{"formula": "V40Si10C21", "sg": "Amm2", "case": "treated as non-magnetic", "xc": "DFT-r2SCAN", "E_f [eV per atom]": -0.55}
{"formula": "SnTe", "sg": "R3m", "lab value": "SnTe (Fm-3m): formation enthalpy -60.7 kJ/mol (298 K)", "xc": "r2SCAN+rVV10", "E_f [eV per atom]": -0.28}
{"formula": "LaSc2N3", "sg": "P-3m1", "xc": "DFT-HSE06", "E_f [eV per atom]": -1.65}
{"formula": "Nd3GaC3", "sg": "Pmma", "xc": "r2SCAN+D4", "E_f [eV per atom]": -0.43}
{"formula": "stannite Cu2CdSnSe4", "sg": "I-42m", "xc": "r2SCAN+rVV10", "E_f [eV per atom]": -0.43}
{"formula": "WO3", "sg": "Pbcm", "lab value": "WO3 (P21/c): formation enthalpy -842.9 kJ/mol, or -2.184 eV/atom", "xc": "DFT-HSE06", "E_f [eV per atom]": -2.12}
{"formula": "β-Si3N4", "sg": "P63/m", "lab value": "formation enthalpy -1.226 eV/atom (powder, 298.15 K, fluorine combustion calorimetry)", "xc": "DFT-r2SCAN", "E_f [eV per atom]": -1.28}
{"formula": "Bi2CoO3(SO4)", "sg": "Pbcm", "xc": "r2SCAN+U+rVV10", "E_f [eV per atom]": -1.52}
{"formula": "Cu16Mg8Sn7RuTe32", "sg": "I-42m", "xc": "r2SCAN+rVV10", "E_f [eV per atom]": -0.33}
{"formula": "ZnBeSe2", "sg": "P-4m2", "xc": "r2SCAN+rVV10", "E_f [eV per atom]": -0.86}
{"formula": "Ca2LaGeN", "sg": "P4/mmm", "xc": "DFT-r2SCAN", "E_f [eV per atom]": -1.08}
{"formula": "LiY(SeO4)2", "sg": "I-4", "xc": "DFT-r2SCAN", "E_f [eV per atom]": -1.65}
{"formula": "L12 FePt3", "lab value": "formation enthalpy -82.78 kJ/mol (high-temperature direct synthesis calorimetry)", "xc": "DFT-PBEsol", "E_f [eV per atom]": -0.19}
{"formula": "Sr2GaIrO6", "sg": "C2/m", "xc": "DFT-r2SCAN", "E_f [eV per atom]": -2.14}
{"formula": "Sr5InAl5", "sg": "P-6m2", "xc": "DFT-r2SCAN", "E_f [eV per atom]": -0.34}
{"formula": "HgGeTe", "sg": "Imm2", "xc": "r2SCAN+rVV10", "E_f [eV per atom]": -0.02}
{"formula": "TlLa7Nb24O72", "sg": "Cm", "xc": "DFT-r2SCAN", "E_f [eV per atom]": -3.03}
{"formula": "Y2RuIn", "sg": "Fm-3m", "xc": "DFT-r2SCAN", "E_f [eV per atom]": -0.40}
{"formula": "TbPdTl", "sg": "P-62m", "xc": "DFT-r2SCAN", "E_f [eV per atom]": -0.74}
{"formula": "Sn2Te5", "sg": "P1", "xc": "r2SCAN+rVV10", "E_f [eV per atom]": -0.06}
{"formula": "Hf2NbAl", "sg": "Cmcm", "xc": "DFT-r2SCAN", "E_f [eV per atom]": -0.24}
{"formula": "Ac4GeTe3", "sg": "Cmmm", "xc": "DFT-r2SCAN", "E_f [eV per atom]": -1.65}
{"formula": "Li2CuP", "sg": "P63/mmc", "xc": "r2SCAN+rVV10", "E_f [eV per atom]": -0.62}
{"formula": "Ti3P-type Ta3Ge", "xc": "OFR2", "E_f [eV per atom]": -0.29}
{"formula": "AlSb24As7S48", "sg": "Cm", "xc": "r2SCAN+D4", "E_f [eV per atom]": -0.29}
{"formula": "B2 TiCo", "sg": "Pm-3m", "lab value": "formation enthalpy -82.6 kJ/mol (298 K, direct synthesis calorimetry)", "xc": "DFT-r2SCAN", "E_f [eV per atom]": -0.41}
{"formula": "TiCuAl2", "sg": "P4/mmm", "xc": "DFT-r2SCAN", "E_f [eV per atom]": -0.41}
{"formula": "Y4SiS3", "sg": "I4/mmm", "xc": "r2SCAN+rVV10", "E_f [eV per atom]": -2.03}
{"formula": "Ti4V7WO28", "sg": "R3", "xc": "DFT-r2SCAN", "E_f [eV per atom]": -2.72}
{"formula": "LaWBO6", "sg": "P21", "xc": "DFT-r2SCAN", "E_f [eV per atom]": -2.91}
{"formula": "Hg2CdO2(SO4)", "sg": "P-1", "xc": "r2SCAN+rVV10", "E_f [eV per atom]": -1.15}
{"formula": "CoBe3", "sg": "I4/mmm", "xc": "DFT-r2SCAN", "E_f [eV per atom]": -0.20}